Crystal	Space group	Case	Theory	V/N [Å³ per atom]	measured
K4NaCl5	C2/m	+2% biaxial strain in the (001) plane	DFT-PBE	30.9	-
CuCo	#187	+1% uniaxial strain along [11-20]	CHGNet 0.3.0 (machine-learned potential)	11.4	-
Ga2PN	P-4m2	-	DFT-PBE	16.0	-
Si6GeSn5	P3m1	-	MS2	26.0	-
B1 gallium antimonide	-	-	DFT-PBEsol	23.1	-
SrNa$_{2}$GeS$_{4}$	#121	-	DFT-PBEsol	23.6	SrNa2GeS4 (R3c): volume = 23.15 Å³/atom (296 K, diffraction)
cesium lead iodide dibromide	#123	-	DFT (r2SCAN)	45.0	-
BaCuIrAs2	I-4m2	-	DFT (r2SCAN)	21.5	-
cubic Ag2O	Pn-3m	at 2 GPa	MACE-MPA-0 (machine-learned potential)	18.3	Ag2O (Pn-3m) at ambient pressure: volume = 17.98 Å³/atom (diffraction)
CuAl	#11	+1% biaxial strain in the (010) plane	PET-MAD-S 1.6 (machine-learned potential)	13.6	unstrained CuAl (C2/m): volume = 14.03 Å³/atom (diffraction)
Ga$_{7}$As$_{6}$Sb	#119	+1.6% biaxial strain in the (001) plane	PET-OMat-S (machine-learned potential)	25.1	-
CsCl-type RuSc	-	-1.5% uniaxial strain along [110]	DFT-PBE	16.4	unstrained RuSc (Pm-3m): volume = 16.43 Å³/atom (diffraction)
silver chromium disulfide	#160	-0.75% uniaxial strain along [1-100]	DFT-PBEsol	17.4	unstrained AgCrS2 (R3m): volume = 18.11 Å³/atom (diffraction)
Cu$_{3}$Ni	#47	-	DFT-PBE	11.6	-
AlScIn$_{2}$O$_{6}$	#123	-	DFT-PBEsol	11.4	-
V$_{2}$SrP$_{4}$O$_{14}$	#2	+0.75% uniaxial strain along [010]	DFT-PBEsol	12.2	-
ordered KSn$_{0.5}$Ge$_{0.5}$I$_{3}$	#6	-	DFT-PBEsol	41.1	-
ordered Mg$_{0.375}$Cd$_{0.625}$Te	#38	Amm2 order with 54% unlike pairs	DFT (LDA)	33.3	-
M-yttrium tantalate	#15	-	DFT-PBEsol	12.1	YTaO4 (P2/c): volume = 12.21 Å³/atom (diffraction)
tin ditelluride	#227	-	MACE-MPA-0 (machine-learned potential)	33.9	-
Sn$_{2}$TiSiO$_{8}$	#156	at 3 GPa	DFT-PBEsol	23.6	-
TaTi2NbO8	Pmmm	-	PET-OMat-S (machine-learned potential)	11.5	-
NiAgK$_{2}$F$_{6}$	#225	-	DFT-PBE	15.1	-
trinickel boride	#62	+1.2% uniaxial strain along [010]	PET-OMat-S (machine-learned potential)	9.4	unstrained Ni3B (Pnma): volume = 9.48 Å³/atom (293 K, diffraction)